Measurements on Hg6Si2O7 (C2/m) find a = 11.755, b = 7.678, c = 5.991 Å (single crystal, single-crystal X-ray diffraction, on the paper's own axes) and a density of 9.4 g/cm³ (edgarbaileyite, directly measured).
Task: estimate the PBE+D3(BJ) result for Hg6Si2O7 (space group C2/m).
Answer: lattice parameter a 11.93 Å, unit-cell edge length b 7.604 Å, cell parameter along the c axis 6.122 Å, density 8.806 g/cm^3, average nearest-neighbor distance ⟨d<sub>NN</sub>⟩ 1.858 Å and β (conventional cell) 111.4 degrees

Task: estimate the r2SCAN meta-GGA result for rhombohedral CdZn<sub>3</sub>SSe<sub>3</sub> (space group No. 160) (uniaxially strained by +1% along [1-100]).
Answer: cell parameter along the c axis 9.899 Å, density 5.121 g/cm^3, average nearest-neighbor distance ⟨d<sub>NN</sub>⟩ 2.423 Å, min. Zn–1NN distance 2.369 Å, distance from zinc to the furthest atom in its first coordination sphere 2.474 Å and strain averaged over the two transverse directions -0.307 %

Task: estimate the DFT-LDA result for Mo2Ru2CN3 (space group P3m1).
Answer: N(E) within ~0.2 eV of E<sub>F</sub> 0.832 states/eV per atom

Task: estimate the DFT (PBEsol) result for trigonal Bi<sub>2</sub>YLuO<sub>6</sub> (space group No. 156).
Answer: V/N 14.0 Å^3/atom

Q: What does PET-OMAD-S (machine-learned potential) give for hcp Ag (space group P63/mmc) (+1% uniaxial strain along [0001])?
A: The E<sub>strained</sub> − E<sub>unstrained</sub> is 0.798 meV/atom and the uniaxial stress (+ tensile, − compressive) is 1.575 GPa.

Task: estimate the r²SCAN+rVV10 result for monoclinic AlB<sub>2</sub>N<sub>3</sub> (space group No. 12) (at 0.5 gigapascals).
Answer: distance from boron to the furthest atom in its first coordination sphere 1.515 Å and volume strain ε<sub>V</sub> -1.323 %

Q: What does DFT (PBEsol) give for cubic AgCuPdSn (space group No. 216) (in the AgCuNiSn lattice)?
A: The N(E) within ~0.2 eV of E<sub>F</sub> is 0.295 states/eV per atom and the mean carrier speed at the Fermi energy is 11.12 10⁵ m/s.

In the lab, LiTaO3 (R3c) shows a smallest direct gap of 4.9 eV (298 K).
Q: What does HSE06@PBE give for ferroelectric lithium metatantalate (space group No. 161)?
A: The computed E<sub>g</sub> (direct) is 5.734 eV.

Q: What does DFT (PBEsol) give for trigonal Hf<sub>2</sub>TiC<sub>3</sub> (space group No. 164) (under biaxial strain of +1.5% in the (0001) plane)?
A: The computed electronic band gap is 0.00 eV.

Task: estimate the rev-vdW-DF2 result for hexagonal TaMoSe<sub>2</sub>Te<sub>2</sub> (space group No. 187).
Answer: lattice parameter a 3.462 Å, cell parameter along the c axis 13.57 Å, density 8.133 g/cm^3, average nearest-neighbor distance ⟨d<sub>NN</sub>⟩ 2.679 Å, min. Ta–1NN distance 2.782 Å and distance from tantalum to the furthest atom in its first coordination sphere 2.782 Å

Task: estimate the DFT (PBE) result for orthorhombic Si<sub>2</sub>CGe (space group No. 31).
Answer: N(E) within ~0.2 eV of E<sub>F</sub> 0.130 states/eV per atom

Q: What does HSE06@PBE give for Cd2SeTe (space group R3m)?
A: The computed electronic band gap is 0.78 eV.

Q: What does DFT (PBE) give for Mg2ZnS3 (space group Immm)?
A: The formation energy is -1.11 eV atom⁻¹.

Q: What does rev-vdW-DF2 give for SnGeSe2 (space group Pmc21) (+0.5% biaxial strain in the (001) plane)?
A: The hole effective mass m<sub>h</sub>* harmonically averaged over directions is 0.377 m_0, the E<sub>strained</sub> − E<sub>unstrained</sub> is 0.264 meV/atom and the average in-plane stress (tensile positive) is 0.398 GPa.

Task: estimate the DFT (PBE) result for tetragonal tantalum disilicide (space group No. 139) (in the ZrSi<sub>2</sub> lattice) (remark: without LO-TO splitting).
Answer: highest phonon wavenumber at q = 0 (without LO–TO splitting) 230 cm-1

Task: estimate the DFT-LDA result for monoclinic AgCuMn<sub>2</sub>As<sub>2</sub> (space group No. 6) (uniaxially strained by -1.5% along [100]).
Answer: net magnetic moment μ 0.00 Bohr magnetons per atom

Task: estimate the DFT (PBE) result for tetragonal TiMnCuP (space group No. 141).
Answer: lattice parameter a 3.567 Å and cell parameter along the c axis 33.05 Å

Measurements on CuInO2 (R-3m) find a volume of 13.60 Å³/atom (diffraction).
Task: estimate the PBE+D3(BJ) result for 2H delafossite copper indium oxide.
Answer: V/N 14.2 Å^3/atom

When Ba2FeMoO6 (Fm-3m) is measured, the saturation moment per atom is 0.37 μB (polycrystal, 8 K, SQUID magnetometry).
Q: What does HSEsol give for double perovskite barium iron molybdenum oxide?
A: The net magnetic moment μ is 0.40 Bohr magnetons per atom.

Task: estimate the SevenNet-l3i5 (machine-learned potential) result for tetragonal CdSc<sub>2</sub>Te<sub>4</sub> (space group No. 82).
Answer: G<sub>Hill</sub> 7.95 GPa, Hill Young's modulus E<sub>H</sub> 21.18 GPa, c<sub>11</sub> 27.71 GPa, c<sub>12</sub> 17.68 GPa, c<sub>13</sub> 17.58 GPa and c<sub>33</sub> 28.21 GPa

Q: What does DFT (PBEsol) give for hexagonal Sn<sub>6</sub>SiO<sub>8</sub> (space group No. 186) (under biaxial strain of -1.6% in the (0001) plane)?
A: The m<sub>e</sub>* is 0.33 m_0.

Task: estimate the vdW-DF result for cubic MnAu (space group No. 221) (uniaxially strained by +0.5% along [001]).
Answer: net magnetic moment μ 0.00 Bohr magnetons per atom

Q: What does DFT (PBEsol) give for Sb2TiAlO6 (space group Pmm2) (on the lattice of Sb2TiFeO6)?
A: The N(E) within ~0.2 eV of E<sub>F</sub> is 0.212 states/eV per atom, the spin polarization P close to the Fermi level is 65.10 % and the max. atomic spin moment m<sub>s</sub> is 0.546 μ_B.

Task: estimate the DFT-LDA result for trigonal MgCdZn<sub>2</sub>S<sub>4</sub> (space group No. 156) (+1% (0001) biaxial strain, out-of-plane dimension fixed).
Answer: computed electronic band gap 1.60 eV